Simulation summary

Compound  Symmetry  Case  Method  Remark  Isotropic aggregate V_P [km s⁻¹]  Shear sound speed (polycrystalline) [km s⁻¹]  θ_D from elastic constants [K]  expt.
ReO3-type MoO3  Pm-3m  -  DFT-PBE  -  9.144  5.109  704.1  MoO3 (Pnma): Debye temperature 340 K (calorimetric, specific heat)
ZrPdSn  F-43m  -  PET-MAD-S 1.6 (machine-learned potential)  -  4.933  2.660  318.5  -
α-Ti  -  -  DFT-r2SCAN  -  6.390  3.376  434.4  longitudinal speed of sound 6130 m/s (293 K), transverse speed of sound 3.125 km/s (polycrystal, 295 K), Debye temperature 426 K (α, hcp)
Ga7P6As  Cm  -  DFT-PBEsol  -  5.904  3.447  416.3  -
ReNiBi  F-43m  -  MACE-MPA-0 (machine-learned potential)  -  3.223  1.010  129.9  -
NiLiF3  Pm-3m  -  DFT-PBEsol  doubtful  6.099  2.694  401.5  -
BaSrZr2O6  Fm-3m  -  rigid-ion Morse (force field)  -  7.448  4.234  573.6  -
NiNaF3  Pm-3m  on the lattice of NiHgF3  MACE-MPA-0 (machine-learned potential)  -  5.432  3.040  423.1  -